Computed values

formula, space group, system, method, remark, highest-frequency Γ mode without LO–TO splitting [cm^-1], expt.
tetrataenite (NiFe), -, pressurized to 6 GPa, MACE-MPA-0 (machine-learned potential), without LO-TO splitting, 270, -
Al6N5Sb, "Cm, #8", -, PET-OMat-S (machine-learned potential), without LO-TO splitting, 723, -
ordered Ga0.25Al0.75As0.75Sb0.25, "R3m, #160", -, DFT-PBEsol, without LO-TO splitting, 371, -
hcp Li, -, -, PBE+D3, without LO-TO splitting, 345, -
graphite (C), "P6_3/mmc, #194", (0001) in-plane biaxial strain of -0.8%, DFT (LDA), without LO-TO splitting, 1659, "unstrained C (graphite, P63/mmc): highest zone-centre phonon = 1587 cm⁻¹ (single crystal, E1u mode, infrared-active)"
ordered HgSe0.25Te0.75, "P-43m, #215", -, DFT-PBE, without LO-TO splitting, 136, -
B11 ZrAg, -, (100) in-plane biaxial strain of -1.5%, EAM (force field), without LO-TO splitting, 191, -
2H-Si0.5Ge0.5, -, (11-20) in-plane biaxial strain of +1.2%, Tersoff (force field), without LO-TO splitting, 442, "Si0.5Ge0.5 (diamond-type random alloy, Fd-3m): highest zone-centre phonon = 490 cm⁻¹ (film, 300 K, Raman scattering)"
HfZrC2, R-3m, +1% biaxial strain in the (0001) plane, PET-MAD-S 1.6 (machine-learned potential), without LO-TO splitting, 656, -
ordered In0.5Al0.5Sb, "P-4m2, #115", pressurized to 2 GPa, DFT (LDA), without LO-TO splitting, 325, -
half-Heusler ScPtSb, "F-43m, #216", -, SevenNet-0 (machine-learned potential), without LO-TO splitting, 164, -
ordered Sn0.5Si0.5O2, "P-6m2, #187", -, rigid-ion Morse (force field), without LO-TO splitting, 1046, -
Mg2Bi2Te5, "P-3m1, #164", -, r2SCAN+rVV10, without LO-TO splitting, 303, -
TiW, "Cmmm, #65", (001) in-plane biaxial strain of -2%, EAM (force field), without LO-TO splitting, 287, -
wurtzite SiC, -, uniaxial strain ε = +1.2% along [1-100], DFT-PBEsol, without LO-TO splitting, 822, "unstrained SiC (3-layer polytype, F-43m): highest zone-centre phonon = 795 cm⁻¹ (Raman)"
ordered Sc0.25In0.75N, "Pm-3m, #221", (001) in-plane biaxial strain of -3%, DFT-PBE, without LO-TO splitting, 537, -
ordered MoS0.25SeTe0.75, "P3m1, #156", (0001) in-plane biaxial strain of +1%, PET-OMat-S+D3(BJ) (machine-learned potential), without LO-TO splitting, 416, -
alpha-Sn, Fd-3m, "+1.6% uniaxial strain along [001], other dimensions held", DFT-PBEsol, without LO-TO splitting, 180, "Sn (diamond cubic (alpha-Sn), Fd-3m): highest zone-centre phonon = 198 cm⁻¹ (film, 300 K, Raman spectroscopy)"
InAl5, C2/m, -, SevenNet-0 (machine-learned potential), doubtful: it relaxed to a cell whose proportions differ from the given one's by over 8%; without LO-TO splitting, 262, -
ferroelectric LiNbO3, R3c, +3% biaxial strain in the (0001) plane, PET-MAD-S 1.6 (machine-learned potential), without LO-TO splitting, 852, "unstrained LiNbO3 (R-3): highest zone-centre phonon = 738 cm⁻¹ (powder, Raman scattering)"
InGa5As6, P3m1, -1% uniaxial strain along [0001], DFT-PBEsol, without LO-TO splitting, 272, -
GaAl2N3, P3m1, +4.5% shear strain between [11-20] and [1-100], DFT-PBEsol, without LO-TO splitting, 774, -
PbSnSSe, "R3m, #160", -, PET-OMat-S (machine-learned potential), without LO-TO splitting, 179, -
GeSi2, "I-4m2, #119", (001) in-plane biaxial strain of -0.5%, GFN1-xTB (tight binding), without LO-TO splitting, 437, -
AlCo, R-3m, -, DFT-PBE, without LO-TO splitting, 362, -
AlN, -, +3.6% shear deformation between [0001] and [1-100], RPBE+D4, without LO-TO splitting, 735, "AlN (F-43m): highest zone-centre phonon = 646 cm⁻¹ (film, infrared spectroscopic ellipsometry)"
Sc2AuZnGe2, "Pmm2, #25", -, MACE-MPA-0 (machine-learned potential), without LO-TO splitting, 247, -
ordered Cd0.5Zn0.5Se, "P3m1, #156", pressurized to 6 GPa, PBE+D3(BJ), without LO-TO splitting, 245, -
D022 TiAl3, "I4/mmm, #139", uniaxial strain ε = -1.6% along [110], EAM (force field), doubtful: it relaxed to a cell whose proportions differ from the given one's by over 8%; without LO-TO splitting, 289, -
InAu2N, "P4/mmm, #123", -, SevenNet-l3i5 (machine-learned potential), doubtful: it relaxed to a cell whose proportions differ from the given one's by over 8%; without LO-TO splitting, 482, -
ordered Si0.5Ge0.25Sn0.25, "P3m1, #156", (0001) in-plane biaxial strain of +1%, SevenNet-0 (machine-learned potential), without LO-TO splitting, 340, -
Na2LiF3, "P-3m1, #164", (0001) in-plane biaxial strain of +2%, DFT-PBE, without LO-TO splitting, 460, -